Computed values

At the HSEsol level, Sn₂CdO₃ [C2/m, no. 12] (uniaxially strained by +2.4% along [010]) shows a computed bandgap energy of 1.85 eV.
According to DFT-PBE, rock-salt boron phosphide has a computed bandgap energy of 0.00 eV. In experiments on BP (adamantine, F-43m), the band gap is 2.0 eV (300 K).
According to DFT-PBE, half-Heusler AuMnSb (at the lattice parameters of MnPtSb) has a computed bandgap energy of 0.00 eV.
At the DFT-PBEsol level, SD-Li₂PNO₂ (biaxially strained by +3% in the (010) plane, cell otherwise fixed) shows a computed bandgap energy of 5.31 eV.
According to HSE06@PBE, SnSiO₄ [P-42₁m, no. 113] (biaxially strained by +1.5% in the (001) plane, cell otherwise fixed) has a computed bandgap energy of 3.34 eV.
According to DFT-PBE, A15 Mo3Pt [Pm-3n] (-2.4% uniaxial strain along [111]) has a computed bandgap energy of 0.00 eV. Measurements on unstrained Mo3Pt (A15, Pm-3n) find a band gap of 0 eV (a metal, no gap).
At the RPBE level, Cd₂NF [R-3m, no. 166] (uniaxially strained by +1% along [0001]) shows a computed bandgap energy of 0.00 eV. In experiments on unstrained Cd2NF (alloy, Fm-3m), the optical gap is 2.48 eV (298 K, UV-vis diffuse reflectance).
At the revPBE+D3(BJ) level, GeSi₂N₄ [P2₁/m, no. 11] (+3% (001) biaxial strain) shows a computed bandgap energy of 3.39 eV.
At the DFT-PBE level, Sc2BN3 [P63mc] shows a computed bandgap energy of 2.06 eV.
At the HSE06@PBE level, an isolated sheet of platinum disulfide (PtS₂) shows a computed bandgap energy of 2.54 eV.
At the HSE06@PBE level, α-germanium nitride (-2% (0001) biaxial strain) shows a computed bandgap energy of 4.15 eV.
At the RPBE+D3 level, CuInOTe [Pmm2, no. 25] shows a computed bandgap energy of 0.00 eV.